Simulation summary

r2SCAN meta-GGA predicts that an YMoN₃(010) slab [C2/c] has an ionization potential of 5.84 eV.

HSE06 hybrid DFT predicts that CsPrF₄ [Pnma] (remark: 4f levels left out) has a computed band gap of 8.89 eV.

r2SCAN meta-GGA gives RhSn10Ge4SbO32 [Fmmm] a crystallographic density Dx of 6.79 g cm⁻³, a decomposition energy ΔEd (compound minus competing phases) of 39 meV atom⁻¹ and a cohesive energy Ec of 4.81 eV/atom.

r2SCAN meta-GGA gives Na2PbS2 [P-3m1] a net magnetic moment μ of 0.00 Bohr magnetons per atom.

r2SCAN meta-GGA gives RbBa2La5Cu10Au2 [R-3m] a crystallographic density Dx of 6.42 g cm⁻³, a cohesive energy Ec of 3.78 eV/atom and a Fermi-level density of states of 0.698 per eV per atom.

r2SCAN meta-GGA gives LiSrBiMoO6 [Pna21] a bulk modulus of 36 GPa.

r2SCAN meta-GGA predicts that ZrW₃Zn [P4/nmm] has a volume per atom of 16.9 Å^3/atom.

r2SCAN meta-GGA predicts that SnNb6O16 [C2/c] has a computed min. direct gap of 2.10 eV.

r2SCAN+rVV10 gives CuMgBeInTe₄ [Pc] an E_form of -0.51 eV/atom.

r2SCAN meta-GGA gives BiZr₈Te₁₅ [C2/m] a bulk modulus of 21 GPa.

r2SCAN meta-GGA gives Ag₂In₈As₇Te₃ [P1] a volume per atom of 29.7 Å^3/atom.

r2SCAN meta-GGA predicts that HfNb₃C₃ [Pm3̄m] has a crystallographic density Dx of 9.02 g cm⁻³, a decomposition energy ΔEd (compound minus competing phases) of 178 meV atom⁻¹, a cohesive energy Ec of 7.53 eV/atom and a Fermi-level density of states of 0.81 per eV per atom.

r2SCAN meta-GGA predicts that Cu₂NiAl [F4̄3m] has a shear modulus of 46 GPa and a Young modulus of 126 GPa.

r2SCAN meta-GGA predicts that Zr₅Cd₄PbB₈ [P3̄m1] has a net magnetic moment μ of 0.00 Bohr magnetons per atom.

r2SCANh predicts that NiTeO₃ [P6₃] has a net magnetic moment μ of 0.00 Bohr magnetons per atom.

r2SCAN+rVV10 predicts that the (111) facet of Ge(SO₃)(SeO₃) [P2₁3] has a surface energy of 0.91 J m-2.

r2SCAN+rVV10 predicts that La₇BiO₁₂ [P3m1] has a bulk modulus of 119 GPa.

r2SCAN meta-GGA gives Cd₂GeSiP₄ [I4̄] a shallow-donor binding energy in the hydrogenic effective-mass approximation of 25.4 meV, an aB* of a hydrogen-like donor of 22.0 Å and a static permittivity εs in the screened Coulomb potential of a point charge of 12.7.

r2SCAN meta-GGA predicts that Sc₄Ti₉C₁₁ [R3̄m] has an E_form of -0.86 eV/atom.

r2SCAN+rVV10 predicts that CdHfN2 [R-3m] has a computed band gap of 2.22 eV.

RPBE gives a SrLaPt₆P₂(201) slab [P4̄m2] a RPBE ΔE_ads(*O) of 0.23 eV, an E_ads of CO (RPBE) of -1.16 eV and an O adsorption energy minus CO adsorption energy (RPBE) of 1.39 eV.

r2SCAN meta-GGA predicts that WNi₆Sn [P3̄m1] has a shear modulus of 85 GPa and a Young modulus of 226 GPa.

HSE06 hybrid DFT gives MgZn₂O₃ [P2₁/c] a computed band gap of 3.43 eV. Experimentally, MgZn2O3 (alloy, P63mc) has a band gap of 3.99 eV (film, optical transmission).

PBE0 gives Ac₄Be₃O₉ [P2₁] a DFT-PBE0 energy gap Eg of 5.72 eV.